First-principles data

PW91 predicts that the point defect O_F (1-fold site) in a sheet of vanadium tetrafluoride (VF₄) (6.25% O-doped) has a net spin moment of the cell of 3 μB and a largest spin moment on one atom of 0.936 μB. GGA-PBE gives the (110) surface of Mo (Im-3m) (13.4 Å film) a work function of 4.5 eV. In experiments on it, the work function is 4.95 eV ((110) face). GGA-PBEsol predicts that a (001)-oriented film of TiRuSi (≈7-Å-thick layer with the outermost Si substituted by C, indices in the ordered crystal's lattice basis) has a density of states within about 0.2 eV of the Fermi level of 0.668 states/eV per atom. rev-vdW-DF2 predicts that WZrSeTe3 (P3m1) has a density of states within about 0.4 eV of the Fermi level of 0.448 states/eV per atom.